* tetragonal Pb2ZrSnO6 in P4mm, under uniaxial strain of -2.4% in the [001] direction: PET-OMAD-S (machine-learned potential) cell volume per atom 13.9 Å3/atom
* CoCuSnBi in P3m1: PET-OMat-S (machine-learned potential) cell volume per atom 19.2 Å3/atom
* hexagonal Ti2Ga in P63/mmc, under uniaxial strain of +1% in the [11-20] direction: GGA-PBE cell volume per atom 16.3 Å3/atom; vs experiment: unstrained Ti2Ga (P63/mmc): volume = 16.15 Å³/atom (diffraction)
* cubic TiNi2In in Fm-3m: DFT-LDA cell volume per atom 13.4 Å3/atom
* Ti2V2Si3Ge in Pm, -2% uniaxial strain along [010]: GGA-PBE cell volume per atom 14.3 Å3/atom
* monoclinic Y3Ir2Ga2Sb2 in C2/m: GGA-PBEsol cell volume per atom 20.4 Å3/atom
* tetragonal In4P2AsSb in I-42m: PET-OMat-S (machine-learned potential) cell volume per atom 29.6 Å3/atom
* trigonal CoAgNi in P3m1: rSCAN (remark: doubtful) cell volume per atom 13.0 Å3/atom
* trigonal HgZnSe2 in P-3m1: rev-vdW-DF2 cell volume per atom 26.2 Å3/atom
* half-Heusler ScPdSb in F-43m: r²SCAN cell volume per atom 21.3 Å3/atom
* LaY3Pt4Bi4 in Cm, +1.2% biaxial strain in the (001) plane: GGA-PBEsol cell volume per atom 25.5 Å3/atom
* orthorhombic AuAg2CuIn12 in Pmm2, biaxially strained by +1.6% in the (100) plane: r²SCAN cell volume per atom 24.9 Å3/atom
* Bi3TiAl2O9 in P4/mmm: MACE-MPA-0 (machine-learned potential) cell volume per atom 11.5 Å3/atom
* cubic TiSiO4 in F-43m: PBE+U cell volume per atom 21.4 Å3/atom
* rhombohedral In2Al3NP4 in R3m, at 2 GPa: SevenNet-0 (machine-learned potential) cell volume per atom 20.0 Å3/atom
* delta-MoN in P63mc: GGA-PBEsol cell volume per atom 9.8 Å3/atom; vs experiment: volume = 10.01 Å³/atom (diffraction)
* cubic In2Ge2O7, biaxially strained by -1% in the (001) plane: DFT-LDA cell volume per atom 10.1 Å3/atom; vs experiment: unstrained In2Ge2O7 (C2/m): volume = 12.54 Å³/atom (diffraction)
* hexagonal Sc2CoSiP4 in P-6m2: GGA-PBEsol cell volume per atom 19.5 Å3/atom
* orthorhombic Ag6InSn in Pmm2, biaxially strained by +0.5% in the (100) plane: DFT-LDA cell volume per atom 18.1 Å3/atom
* tetragonal HfTiO4 in P4/mmm: GGA-PBEsol cell volume per atom 9.9 Å3/atom
* rhombohedral ScInN2 in R-3m, under uniaxial strain of -3% in the [0001] direction: GGA-PBEsol cell volume per atom 11.6 Å3/atom
* alpha-CsSnI3 in Pm-3m: MACE-MPA-0 (machine-learned potential) cell volume per atom 49.7 Å3/atom; vs experiment: CsSnI3 (Pnma): volume = 43.59 Å³/atom (300 K, diffraction)
* rhombohedral perovskite KNbO3, at 2 GPa: MACE-MPA-0 (machine-learned potential) cell volume per atom 13.5 Å3/atom; vs experiment: KNbO3 (P4mm) at ambient pressure: volume = 12.98 Å³/atom (diffraction)
* RuMg in P4/mmm: WC cell volume per atom 15.3 Å3/atom
* tetragonal RbMg2AsSe in I-4m2: BLYP cell volume per atom 34.3 Å3/atom
* rhombohedral InAlSe3 in R-3c: SevenNet-l3i5 (machine-learned potential) cell volume per atom 23.9 Å3/atom
* cubic LaB6 in Pm-3m: GGA-PBE cell volume per atom 10.2 Å3/atom; vs experiment: volume = 10.26 Å³/atom (diffraction)
* wurtzite AlP in P63mc: r²SCAN cell volume per atom 20.6 Å3/atom
* hexagonal CaMnN2 in P63/mmc, opposite spins on successive (0001) layers: GGA-PBE cell volume per atom 10.9 Å3/atom
* trigonal HfZrTiN3 in P3m1, biaxially strained by -0.5% in the (0001) plane: GGA-PBEsol cell volume per atom 10.8 Å3/atom
* K4ZnP2 in R-3m: PBE+D3 cell volume per atom 34.0 Å3/atom; vs experiment: volume = 34.53 Å³/atom (diffraction)
* Hf2ZrVTe8 in P-3m1: PBE+D3(BJ) cell volume per atom 27.2 Å3/atom